Simulation summary

compound  space group  case  observed  functional  result
FeB2O4  P-1, triclinic  -  -  r²SCAN+U  rms vibrational amplitude of iron along a single axis at T = 0 K 0.042 Å; rms vibrational amplitude of boron along a single axis at T = 0 K 0.049 Å; rms vibrational amplitude of oxygen along a single axis at T = 0 K 0.049 Å
PbInRh3S2  R-3m, rhombohedral  -  -  HSE06 + spin-orbit coupling  intrinsic thermopower at 300 K with a scattering rate proportional to the density of states 55 μV K⁻¹; intrinsic thermopower at 600 K with a scattering rate proportional to the density of states 82 μV K⁻¹; intrinsic thermopower at 900 K with a scattering rate proportional to the density of states 72 μV K⁻¹
Mo2ZrO8  P-3m1, trigonal  -  Mo2ZrO8 (α, P-31c): bulk modulus = 17 GPa  r²SCAN+rVV10  pressure coefficient of the highest-frequency mode -4.8 cm-1/GPa; −d ln ω_max/d ln V -0.03; minimum mode Grüneisen parameter γ_min (ω ≥ 50 cm-1) -0.54; bulk modulus B 5.4 GPa
rhombohedral PbCsF3  -  -  PbCsF3 (Pm-3m): refractive index = 1.599 (powder, at 589 nm, grain immersion)  r²SCAN  ε_inf 2.78; ionic dielectric constant 10.8; refractive index n 1.67; birefringence δ 0.003; optical reflectivity at photon energies below Eg 0.063; αel 9.83 Å³ per formula unit
FeNbSb  F-43m, cubic  300 K  -  r²SCAN  third- to second-order force ratio F3/F2 in percent at classical thermal displacements 11; percent of heat-carrying phonon scattering due to four-phonon processes 3; off-diagonal contribution to lattice thermal conductivity in percent 0.00
BaY2PtO5  P4/mbm  at 300 K  -  r²SCAN  median heat-carrier MFP 8.6 nm; median phonon group velocity (heat-carrying modes) 2.5 km/s; κ-weighted median phonon relaxation time 4.0 ps
SrBa5S6  C2/m, monoclinic  600 K  -  r²SCAN+rVV10  κph ∥ a 2.4 W m-1 K-1; lattice thermal conductivity along the b axis 2.3 W m-1 K-1; κ_lat (c axis) 2.4 W m-1 K-1
CsSiP2O7F  P21, monoclinic  electron transport  -  r²SCAN + spin-orbit coupling  S at carrier concentration 1e+18 cm⁻³ and T = 900 K -553 μV K⁻¹; S at carrier concentration 1e+19 cm⁻³ and T = 900 K -356 μV K⁻¹; S at carrier concentration 1e+20 cm⁻³ and T = 900 K -170 μV K⁻¹
Y2(CN2)3  R-3c  -  -  r²SCAN  shortest C–N distance 1.22 Å; shortest Y–N distance 2.34 Å
NbAlO4  Pnc2, orthorhombic  -  NbAlO4 (C2/m): static permittivity = 12 (ceramic, microwave frequency)  r²SCAN  static k value 23
C5H9LuN2O8  C2221, orthorhombic  -  -  r²SCAN and r²SCAN+rVV10  ε_inf 2.53; ionic dielectric constant 3.48; refractive index n 1.59; birefringence δ 0.071; optical reflectivity at photon energies below Eg 0.052; αel 19.9 Å³ per formula unit
CuAu-ordered GaAlN2  P-4m2  -  -  r²SCAN  a-axis thermal pressure coefficient at 300 K 2.0 MPa/K; ∂Pb/∂T at constant strain at 300 K 2.0 MPa/K; thermal pressure coefficient along the c axis at 300 K 2.0 MPa/K